C16H13N3O3 (R3): theory against experiment

Volume
- calculated, r2SCAN+rVV10: 9.69 Å³/atom
- lab: 10.04 Å³/atom (125 K, diffraction)